Calculated properties

r2SCAN+rVV10 predicts that the (010) surface of In5N2As2Sb (space group Cm) (8.0 Å film) has a surface energy γ of 0.62 J/m².
r2SCAN predicts that Ga2Al3BSb6 (space group Cm) has a formation energy per atom of -0.06 eV/atom.
Experiment gives undoped MgTe (F-43m) a band gap of 3.6 eV. PBEsol+D3(BJ) predicts that a Sn-on-Te substitution in cubic MgTe (space group F-43m) (site fraction 1/27) has a calculated widest DOS gap near the Fermi level EF of 0.911 eV and a calculated energy gap between occupied and unoccupied states of 0.000 eV.
WC predicts that a two-dimensional crystal of rhombohedral Ti2PS2 (space group R-3m) (3-layer slab) has an electronic density of states near the Fermi level (within about 0.2 eV) of 0.479 states/eV per atom.
HSE06 gives W substituting for Ti (4-fold site) in Ti3Si2 (space group P4/mbm) (1 in 18) an electronic density of states near the Fermi level (within about 0.4 eV) of 0.489 states/eV per atom.
HSE06 predicts that a neutral Cu antisite on the Se site in hexagonal KCuSe (space group P63/mmc) (24-atom supercell, referenced to the pure elements) (remark: doubtful: it includes the strain energy of another functional's geometry) has a formation energy E_f of 4.55 eV.
rVV10 gives a two-dimensional crystal of triclinic BiSb2GaTe6 (space group P1) (1-layer-thick film) an ionization energy of 5.25 eV.
r2SCAN gives a B-on-Ge substitution in rutile GeO2 (6.25% B doping) a total spin moment ms of the cell of 1 Bohr magnetons and a maximum atom-resolved spin moment of 0.228 Bohr magnetons.